{"compound": "V3Zn3Al", "space_group": "P63/m", "system": "(0001) surface, 8.7 Å film", "method": "DFT (PBEsol)", "E_vac − EF [eV]": 4.5}
{"compound": "Cs2TaBr2I4", "space_group": "C2/m", "system": "potassium atom occupying a cesium lattice site, substitution level 1/8", "method": "WC", "remark": "doubtful: it includes the strain energy of another functional's geometry", "substitution energy [eV]": 0.6}
{"compound": "Fr4K2I3Cl3", "space_group": "P-3m1", "method": "SG4", "bulk modulus B0 [GPa]": 11}
{"compound": "Ca2HfIr3", "space_group": "P63/mmc", "method": "LAK", "mean density of states in a window of roughly ±0.4 eV centred on EF [states/eV per atom]": 0.617}
{"compound": "Ta3W2", "space_group": "I4/mmm", "system": "neutral antisite tantalum on the tungsten sublattice, supercell of 25 atoms, under tungsten-rich conditions", "method": "PET-OMat-S (machine-learned potential)", "E_f [eV]": 0.4}
{"compound": "CeCrS3(010) slab", "space_group": "Pnma", "system": "3.7-Å-thick slab", "method": "DFT (PBEsol)", "surface energy per unit area [J/m2]": 0.5}
{"compound": "CaCrP2O7", "space_group": "P-1", "system": "neutral Ca vacancy, 44-atom cell", "method": "r2SCAN+rVV10", "remark": "not the ground state", "total spin moment per cell [Bohr magnetons]": 14, "highest spin magnetic moment among all atomic sites [Bohr magnetons]": 3.234}
{"compound": "WRh3", "space_group": "P63/mmc", "system": "palladium atom occupying a tungsten lattice site, substitution level 1/6", "method": "hybrid DFT (HSE06)", "mean density of states in a window of roughly ±0.4 eV centred on EF [states/eV per atom]": 0.683}
{"compound": "GaTaO4 (gallium tantalate)", "space_group": "Pnc2", "system": "neutral oxygen interstitial, 24-atom host supercell", "experimental value": "undoped GaTaO4 (P2/c): band gap = 4.61 eV (powder, diffuse reflectance)", "method": "r2SCAN+D3(BJ)-ATM", "computed largest energy gap near the Fermi level [eV]": 4.118, "computed energy gap between occupied and unoccupied states [eV]": 4.118}
{"compound": "Ti2ZnGa", "space_group": "P4/mmm", "system": "neutral Zn vacancy, 32-atom cell, from the pure elements", "method": "DFT (PBEsol)", "E_f [eV]": 2.0}
{"compound": "Cd3Zn2S5(100) slab", "space_group": "Imm2", "system": "4.0-Å-thick slab", "method": "r2SCAN+D3(BJ)", "surface energy per unit area [J/m2]": 0.5}
{"compound": "Ra2ZrO4", "space_group": "I4/mmm", "system": "neutral radium vacancy, 35-atom host supercell", "method": "DFT (r2SCAN)", "total spin moment per cell [Bohr magnetons]": 2, "highest spin magnetic moment among all atomic sites [Bohr magnetons]": 0.221}
{"compound": "MgBrAt", "space_group": "C2/m", "system": "sheet, 2 layers", "method": "optPBE-vdW", "remark": "doubtful", "orientationally averaged effective hole mass (harmonic average) [m0]": 0.432}
{"compound": "RbTlS", "space_group": "R3m", "system": "neutral antisite thallium on the rubidium sublattice, 36-atom supercell, referenced to the pure elements", "method": "hybrid DFT (HSE06)", "E_f [eV]": 1.1}
{"compound": "NbV2C(010) slab", "space_group": "Cmcm", "system": "4.4-Å-thick slab", "method": "DFT (r2SCAN)", "average nearest-neighbor distance ⟨dNN⟩ [Å]": 2.240, "distance between the top and bottom atomic planes of the slab [Å]": 3.346, "shortest interatomic distance [Å]": 2.228}
{"compound": "TiRhP", "space_group": "P-62m", "method": "SevenNet-l3i5 (machine-learned potential)", "heat of formation [eV/atom]": -1.0}